hybrid DFT (HSE06) run on Ba1 O2 Tl2 in R3̄m finished: theoretical E_g^dir = 2.58 eV
hybrid DFT (HSE06) run on Sr3CdO4 in Pm-3m finished: theoretical E_g^dir = 2.13 eV
hybrid DFT (HSE06) run on Cs1 Cu1 Te3 in C2/c finished: theoretical E_g^dir = 1.08 eV, theoretical band gap including spin-orbit coupling = 0.91 eV, ρ_calc = 5.17 g/cm³, energy relative to the most stable decomposition products = 45 meV per atom
DFT (r2SCAN) run on Br1 O4 Sr2 V1 in Pbcm finished: theoretical E_g^dir = 3.77 eV
hybrid DFT (HSE06) run on N7 Si4 Sr1 Y1 in P6₃mc finished: theoretical E_g^dir = 4.36 eV, ρ_calc = 4.20 g/cm³, energy relative to the most stable decomposition products = -1 meV per atom
DFT (r2SCAN) run on orthorhombic Fe₂Mo₃O₁₂ finished: theoretical E_g^dir = 2.16 eV
hybrid DFT (HSE06) run on PrPO4 in I41/amd (remark: 4f levels left out) finished: theoretical E_g^dir = 7.29 eV, theoretical band gap including spin-orbit coupling = 7.20 eV
hybrid DFT (HSE06) run on Ca1 Fe1 O6 Te1 in C2 finished: theoretical E_g^dir = 2.21 eV, theoretical band gap including spin-orbit coupling = 2.07 eV
hybrid DFT (HSE06) run on Al2 O4 Sr1 in P2₁ finished: theoretical E_g^dir = 6.09 eV, theoretical band gap including spin-orbit coupling = 6.02 eV; vs experiment: optical gap 6.5 eV (onset of fundamental absorption in VUV spectra)
hybrid DFT (HSE06) run on Li2SiOS2 in Cmc21 finished: theoretical E_g^dir = 4.79 eV
hybrid DFT (HSE06) run on Na2 O7 Se2 in P1̄ finished: theoretical E_g^dir = 5.30 eV, theoretical band gap including spin-orbit coupling = 5.18 eV
hybrid DFT (HSE06) run on tetragonal SmVO₄ in I4₁/amd (remark: 4f levels left out) finished: theoretical E_g^dir = 4.51 eV, theoretical band gap including spin-orbit coupling = 4.51 eV
hybrid DFT (HSE06) run on HoSbTe3 in R3m (remark: 4f levels left out) finished: theoretical E_g^dir = 1.10 eV, theoretical band gap including spin-orbit coupling = 0.59 eV
HSE06+D3 run on Ag2 Hg1 Se2 Si1 Te2 in C2 finished: theoretical E_g^dir = 1.07 eV, theoretical band gap including spin-orbit coupling = 0.91 eV, ρ_calc = 6.63 g/cm³, energy relative to the most stable decomposition products = 75 meV per atom
hybrid DFT (HSE06) run on Cu2Al2SeS3 in C2 finished: theoretical E_g^dir = 2.86 eV
hybrid DFT (HSE06) run on P4 S13 V2 in P1̄ finished: theoretical E_g^dir = 2.38 eV